Compound	Symmetry	System	Method	Volume [Å³ per atom]	observed
Cs3Bi	Fm-3m	-	DFT-LDA	44.9	-
AlH₃	R3̄c	biaxial ε∥ = -1.5%, (101̄0) plane	GGA-PBE	8.3	unstrained AlH3 (Pnnm): volume = 9.52 Å³/atom (293 K, diffraction)
RhAuPb₄	I422	-	GGA-PBE	25.1	-
MnNi₄	I4/mmm	-	MEAM (force field)	11.2	-
Y₂ScIn₃N₆	C2	+1.6% [001] uniaxial strain	PET-MAD-S 1.6 (machine-learned potential)	13.2	-
Li2PdO2	Immm	-	GGA-PBEsol	10.2	volume = 10.41 Å³/atom (diffraction)
AgCu₂Al	Imm2	-	GGA-PBEsol	13.4	-
Hf₃ZrO₈	Pmm2	-	DFT-LDA	10.6	-
NaSH	P4/nmm	-	PBE+D3(BJ)	17.9	-
Ag3Sb	Pm-3m	-	PET-MAD-S 1.6 (machine-learned potential)	19.3	Ag3Sb (Pmm2): volume = 18.69 Å³/atom (diffraction)
Ge₂Sc₂Te₅	Cm	-	vdW-DF	31.7	-
Sn2GeSi5	Cm	+2% uniaxial strain along [100]	MACE-MPA-0 (machine-learned potential)	24.4	-